HISS gives HfTiSi in P-62m a cell volume per atom of 16.9 Å³/atom.

r²SCAN gives Ti2CuAl3 in R-3m (+1.5% biaxial strain in the (11-20) plane) an a-axis lattice constant of 5.200 Å, a unit-cell parameter c of 12.02 Å, a calculated density of 4.297 g/cm3, a mean nearest-neighbour distance of 2.639 Å, a shortest center-to-vertex distance in the Al coordination polyhedron of 2.494 Å and a distance from Al to its farthest first-shell neighbor of 2.600 Å.

r²SCAN gives In$_2$GaAlO$_6$ in P$\bar{6}$m2 (+0.8% biaxial strain parallel to (0001)) an ε$_⊥$ (normal to the (0001) plane) of -0.732 %.

r²SCAN+D3(BJ) gives CdI2-type VI$_2$ (uniaxial strain ε = +3% along [1$\bar{1}$00]) a maximum atom-resolved spin moment of 2.822 Bohr magnetons, a strain energy E$_s$ of 4.905 meV atom⁻¹ and a stress along the uniaxial loading direction (positive for tension) of 1.623 GPa.

LDA predicts that ZnAs in Pbca (uniaxial strain ε = -0.8% along [010]) has a calculated band gap of 0.19 eV. As measured, unstrained ZnAs (Pbca) has a band gap of 0.9 eV (diffuse reflectance).

GGA-PBEsol gives CdO in I4/m (uniaxial ε_[100] = +3.6%, ε$_⊥$ = 0) a strain energy E$_s$ of 8.553 meV atom⁻¹ and a stress along the uniaxial loading direction (positive for tension) of 3.982 GPa.

rSCAN gives Ba$_2$TiPdO$_6$ in Fm$\bar{3}$m a cell volume per atom of 12.8 Å³/atom.

GW (G0W0 from PBE) gives Ba$_2$TlIO$_6$ in R3 (with the lattice vectors of Sr$_2$TlIO$_6$) a calculated band gap of 2.92 eV.

HSE gives B1 CdS (uniaxial strain ε = +4.5% along [001]) a calculated band gap of 1.00 eV. Experimentally, unstrained CdS (greenockite, P63mc) has a band gap of 2.4 eV.

optB88-vdW gives C15 TaV2 in Fd-3m (remark: without LO-TO splitting) a highest phonon wavenumber at q = 0 (without LO–TO splitting) of 360 1/cm.

optPBE-vdW gives Cu$_8$Co in I4/mmm a magnetic moment of 0.14 μB/atom.

r²SCAN predicts that Li$_3$AlP$_2$ in Ibam has a lowest optical phonon frequency at Γ (imaginary shown as negative) of -28.75 1/cm.

PBEsol0 gives Cs$_2$AcLaS$_3$O in Pm a calculated band gap of 4.01 eV.

r²SCAN gives ZnHg$_2$Te$_3$ in I2$_1$2$_1$2$_1$ (remark: doubtful: the cell and its end members may not have kept one structure) an energy of mixing ΔE$_{mix}$ (reference states: ZnTe and HgTe, both in space group P6422) of 10.12 meV atom⁻¹.

r²SCAN gives Cu$_3$AsS$_4$ in P$\bar{4}$3m (remark: without LO-TO splitting) a highest phonon wavenumber at q = 0 (without LO–TO splitting) of 325 1/cm.

HSE gives Li$_2$PbTe$_3$ in Imm2 a cell volume per atom of 33.4 Å³/atom.

HSE gives LaAlF$_6$ in Fm$\bar{3}$m a lowest optical phonon frequency at Γ (imaginary shown as negative) of 14.50 1/cm.

r²SCAN predicts that Cu$_3$TaS$_4$ in P$\bar{4}$3m has a calculated density of 5.563 g/cm3, a mean nearest-neighbour distance of 2.294 Å, an a-axis lattice constant of 5.304 Å and a mean Ta-site bond distance (CN = 4) of 2.310 Å. As measured, Cu3TaS4 (P-43m) has a = 5.514 Å (powder).

GGA-PBEsol predicts that Na$_2$InGaTe$_4$ in I$\bar{4}$ (remark: without LO-TO splitting) has a highest phonon wavenumber at q = 0 (without LO–TO splitting) of 208 1/cm.

r²SCAN+rVV10 gives GeSb$_2$Se$_4$ in R$\bar{3}$m (uniaxial strain ε = -0.75% along [0001]) an a-axis lattice constant of 4.013 Å, a unit-cell parameter c of 38.48 Å, a calculated density of 5.866 g/cm3, a mean nearest-neighbour distance of 2.793 Å, a shortest center-to-vertex distance in the Se coordination polyhedron of 2.784 Å and a distance from Se to its farthest first-shell neighbor of 2.994 Å.

r²SCAN predicts that Mn$_2$CoSn in F$\bar{4}$3m (+1% biaxial strain parallel to (111)) (remark: doubtful: a reported test of magnetic order or of stability may not show what is said of it) has a magnetic moment of 2.25 μB/atom. Experiment gives unstrained Mn2CoSn (F-43m) a saturation moment per atom of 0.745 μB (polycrystal, 5 K, SQUID).

r²SCAN0 gives In5As2Sb3 in R3m (+1.5% biaxial strain in the (11-20) plane) a calculated band gap of 0.35 eV. As measured, unstrained InAs0.4Sb0.6 (alloy, F-43m) has an optical gap of 0.1 eV (298 K, approximate composition of gap minimum; may be raised by Moss-Burstein shift, optical absorption).

HSE gives TlAsSe2 in R3m a ΔE$_f$ of -0.20 eV atom⁻¹.

PBE0 predicts that MgCd$_4$S$_5$ in R3m (-1.2% biaxial strain parallel to (11$\bar{2}$0)) has a calculated minimum vertical band gap of 3.024 eV, a strain energy E$_s$ of 2.076 meV atom⁻¹ and an average in-plane stress (σ$_{xx}$ + σ$_{yy}$)/2 (tensile > 0) of -1.108 GPa.

GGA-PBEsol gives TaNbRh$_2$Pt$_2$Zn$_2$ in C222 a lowest optical phonon frequency at Γ (imaginary shown as negative) of 83.79 1/cm.

r²SCAN+SOC predicts that Sc2HfIr3 in P2/m has a density of states within about 0.4 eV of the Fermi energy of 0.369 states/eV per atom.

r²SCAN gives CoGe$_2$ in Cmce ([001]–[100] shear strain: +5.4%) (remark: without LO-TO splitting) a highest phonon wavenumber at q = 0 (without LO–TO splitting) of 297 1/cm.

GGA-PBEsol gives Y$_4$TiAl$_5$ in P4/mmm a cell volume per atom of 21.2 Å³/atom.

PET-OMat-S (machine-learned potential) gives LaNi$_4$Al in Cmmm a ΔE$_f$ of -0.47 eV atom⁻¹. Experiment gives LaNi4Al (P6/mmm) a formation enthalpy of -246.8 kJ/mol (298 K).

PET-OMat-S (machine-learned potential) gives V$_2$CIn in P6$_3$/mmc a ΔE$_f$ of -0.39 eV atom⁻¹.

GGA-PBEsol predicts that La$_4$RuCu in Cmmm (with the lattice vectors of La$_4$RuIr) has a calculated band gap of 0.00 eV.

SevenNet-0 (machine-learned potential) gives CsMgAgO$_2$ in Cmme a ΔE$_f$ of -1.44 eV atom⁻¹.